Simulation summary

cubic perovskite BaRuO3 / DFT (r2SCAN) / net magnetization: 0.45 μ_B/atom [observed: saturation moment per atom 0.16 μB (3C cubic perovskite)]
Ge2TiSbTe5 [P3m1] / rev-vdW-DF2 / net magnetization: 0.11 μ_B/atom
PtCrO2 [C2/m], +3% uniaxial strain parallel to [001] / r2SCAN+rVV10 / net magnetization: 0.00 μ_B/atom
beta-MnO2, -1% uniaxial strain parallel to [001] / revPBE / net magnetization: 0.00 μ_B/atom
FeCo2Pd [P4mm], +3.6% biaxial strain in the (110) plane, other dimensions held / DFT (PBE) / net magnetization: 1.66 μ_B/atom
ScMnCo [Imma], +1.12% shear deformation between [010] and [001] / DFT (r2SCAN) (remark: not the ground state) / net magnetization: 0.82 μ_B/atom
BaMn2As2 [I4/mmm], (110) in-plane biaxial strain of +3% / DFT (LDA) / net magnetization: 0.00 μ_B/atom
Mo4InSe8 [F-43m] / DFT (PBE) / net magnetization: 0.00 μ_B/atom